Calculated properties

delta-MoN (P6$_3$mc, No. 186) by BLYP -> magnetization M 0.0 μ_B/atom
Sc$_5$Ga$_3$ (P6$_3$/mcm, No. 193) by RPBE -> formation enthalpy -0.5 eV atom⁻¹; vs experiment: formation enthalpy -475 kJ/mol (give or take 0.021, by high-temperature direct synthesis calorimetry)
c-BP by PET-MAD (a learned potential that was trained on r2SCAN), at its own relaxed structure and not DFT's -> formation enthalpy -0.5 eV atom⁻¹; vs experiment: formation enthalpy -115 kJ/mol (give or take 0.024, from β-rhombohedral boron and white phosphorus, at 298 K, by fluorine combustion calorimetry)
WOF$_4$ (P$\bar{1}$, No. 2) by PBE+D3 (remark: D3 may have made this false) -> a 5.214 angstrom, b-axis lattice constant 8.778 angstrom, c-axis length 8.803 angstrom, lattice angle α 112.17 °, beta 92.87 °, unit cell angle ∠(a, b) 93.17 °
chalcopyrite CuGaSe$_2$, single point on the r2SCAN geometry by HSE06 -> calculated bandgap energy 1.3 eV; vs experiment: band gap 1.68 eV (bulk)
Ba$_3$Tb$_2$P$_4$S$_{16}$ (Pbcn, No. 60) by LAK (remark: 4f levels left out) -> calculated lowest direct bandgap 2.96 eV
SrO$_2$ (I4/mmm, No. 139) by HSE06+D3 -> calculated lowest direct bandgap 4.55 eV
RbSc(SeO$_3$)$_2$ (P6$_3$mc, No. 186) by revTPSS -> a 5.649 angstrom, c-axis length 12.537 angstrom; vs experiment: a = 5.593, c = 12.233 Å (298 K, diffraction)